- Al2 La1 Lu1 O6 [P-3m1]: DFT-PBEsol atomic volume 12.3 Å3/atom
- MnSn6 [Cmcm], at 4 GPa: DFT-PBEsol atomic volume 22.7 Å3/atom
- C1 Fe2 Ge2 Y2 [C2/m]: DFT-PBEsol atomic volume 15.6 Å3/atom
- Al4 Rh1 Ru2 [R-3m]: LAK atomic volume 15.1 Å3/atom
- Ca8Co [Fm-3m], +1.5% uniaxial strain along [110]: GAM atomic volume 37.9 Å3/atom
- Al3 La2 Pd4 Si1 [P-4m2], +2.4% biaxial strain in the (100) plane: PET-MAD-S 1.6 (machine-learned potential) atomic volume 19.8 Å3/atom
- Cd2 Hg2 S3 Se1 [Pm], -0.75% biaxial strain in the (010) plane: Stillinger-Weber (force field) atomic volume 25.5 Å3/atom
- Al1 In5 P4 Sb2 [P3m1]: rVV10 atomic volume 28.8 Å3/atom
- chalcopyrite CuGaS2, -3.6% biaxial strain in the (110) plane: PET-OMAD-S (machine-learned potential) atomic volume 17.5 Å3/atom [experimental value: unstrained CuGaS2 (I-42d): volume = 18.75 Å³/atom (diffraction)]
- ordered W0.5Mo0.5S2 [P-6m2]: r²SCAN+D3(BJ) atomic volume 17.9 Å3/atom
- CoPt3Al12 [P4/mmm], -1.5% biaxial strain in the (001) plane: EAM (force field) atomic volume 15.1 Å3/atom
- Ti6Si2BC [C2/m]: DFT-PBEsol atomic volume 13.6 Å3/atom
- Co1 Ni4 Pd1 Pt2 Si4 [Amm2], +1% biaxial strain in the (001) plane: SOGGA11 atomic volume 13.0 Å3/atom
- Be1 Te7 Zn6 [R3]: DFT-PBEsol atomic volume 26.9 Å3/atom
- Cd1 Mg2 O4 Zn1 [C2/m]: mBEEF atomic volume 10.5 Å3/atom
- Cd2Hg3ZnS6 [Cm]: Stillinger-Weber (force field) atomic volume 24.1 Å3/atom
- Ag1 Au4 La1 [F-43m]: OFR2 atomic volume 20.0 Å3/atom
- GaAl4Sb2As3 [I-4m2]: PBEsol+D3(BJ) atomic volume 24.9 Å3/atom
- C6H6Se4 [P21], at 1 GPa: r²SCAN+D3(BJ) atomic volume 12.9 Å3/atom
- Ag1 Ga3 Pd1 Rh1 Y3 [P-6], +1.5% uniaxial strain along [11-20]: CHGNet 0.3.0 (machine-learned potential) atomic volume 20.5 Å3/atom
- La2NiGa10 [I4/mmm], +3% biaxial strain in the (100) plane: DFT-PBEsol atomic volume 19.1 Å3/atom
- Ga1 O4 V1 [Cmmm]: DFT (r2SCAN) atomic volume 9.8 Å3/atom
- rhombohedral Bi2Te3, +2.4% uniaxial strain along [0001]: rVV10 atomic volume 36.5 Å3/atom [experimental value: unstrained Bi2Te3 (R-3m): volume = 33.87 Å³/atom (diffraction)]
- CBr2Se4 [Pna21]: rVV10 atomic volume 27.0 Å3/atom [experimental value: volume = 26.82 Å³/atom (diffraction)]